As measured, Al0.5In0.5P (alloy, F-43m) has a smallest direct gap of 2.69 eV (film, 5 K). Within HSE06, InAlP2 (I-42d) (-1.5% biaxial strain in the (001) plane) is found to have a computed direct band gap of 2.424 eV, an energy relative to the unstrained structure of 3.849 meV per atom and an average in-plane stress (tensile positive) of -1.824 GPa.

LiK2As (R3m, rhombohedral) was studied in WC, where its E_form equals -0.40 eV per atom.